Computed values

hybrid DFT (HSE06) gives triclinic In$_3$Ga$_5$P$_2$As$_6$ [P1] a calculated max. energy gap near E$_F$ of 0.862 eV and a calculated gap between the highest occupied and lowest unoccupied levels of 0.862 eV. Experiment gives YInO3 (P63cm) a band gap of 3.8 eV (powder, diffuse reflectance edge). hybrid DFT (HSE06) gives YInO3 [P63cm] a calculated max. energy gap near E$_F$ of 3.603 eV and a calculated gap between the highest occupied and lowest unoccupied levels of 3.603 eV. Experiment gives undoped Cd4ZnTe5 (alloy, F-43m) a band gap of 1.57 eV (300 K, optical transmission cut-on). vdW-DF3-opt2 gives the neutral Zn self-interstitial ($\mathrm{Zn_{i}}$) in tetragonal Cd$_4$ZnTe$_5$ [I$\bar{4}$] (30-atom simulation cell) a calculated max. energy gap near E$_F$ of 0.618 eV and a calculated gap between the highest occupied and lowest unoccupied levels of 0.618 eV. r2SCAN+rVV10 predicts that Sb on the P site (SbP) (next to 4 In) in rhombohedral In$_3$Ga$_4$P$_4$As$_3$ [R3m] (site fraction 1/12) has a calculated max. energy gap near E$_F$ of 0.404 eV and a calculated gap between the highest occupied and lowest unoccupied levels of 0.404 eV.